With HSE06@PBE, we obtain for the (11-20) facet of rhombohedral BiAlO3 in R3c (5.4-Å-thick slab) a valence band maximum below the vacuum level of 5.67 eV. With DFT-PBE, we obtain for the (010) surface of GeSi5 in Imm2 (11.7 Å film, hydrogen-capped) an electron affinity of 3.62 eV. With MS2, we obtain for S at the N position (4-fold site) in monoclinic AlBN2 in Pm (1/16 substitution) (remark: doubtful) a total spin magnetic moment of the cell of 0.294 μB and a highest spin magnetic moment among all atomic sites of 0.009 μB. With DFT (LDA), we obtain for hexagonal WS2 (tungsten disulphide) in P6_3/mmc a mean atomic volume of 17.1 Å3/atom. When it is measured, the volume is 17.68 Å³/atom (diffraction).